DFT results

Rb2Mo3As3 (space group P-6m2); r2SCAN+rVV10; V/N: 26 Å³ per atom
YNiSi3 (space group Cmmm); r2SCAN; volumetric mass density: 4.74 g/cm3; signed distance to the hull of all other phases (positive above): -12 meV/atom; cohesion energy: 5.26 eV/atom; density of states at the Fermi level: 0.24 per eV per atom
Sr3Ca2SnS6 (space group P1), gap: HSE06, wavelength: 589, thickness: 500; r2SCAN; theoretical Kane energy E_P of the lowest direct interband transition: 4.22 eV
barium carbodiimide (BaCN2) (space group R-3m); PBEsol; theoretical band gap: 1.6 eV
KInS2 (space group R-3m); a calculation of effective masses (r2SCAN on HSE06's structure, without spin-orbit coupling); ⟨m_h*⟩: 0.91 m0; electron density-of-states effective mass: 0.28 m0; minimum directional electron effective mass: 0.25 m0; maximum directional electron effective mass: 0.35 m0; energy of the next band above the CBM at the same k-point, relative to the CBM: 2.05 eV; m*_DOS,h: 5.76 m0
NaLi2NbSe4 (space group C2); r2SCAN; electronic contribution to the dielectric constant from r2SCAN: 7.07
Li2MoRuAl4 (space group P4/mmm); r2SCAN; formation energy: -0.3 eV/atom
orthorhombic copper(II) telluride, spin polarization neglected; r2SCAN+rVV10; V/N: 23 Å³ per atom [experimental value: CuTe (Pmmn): volume = 22.45 Å³/atom (diffraction)]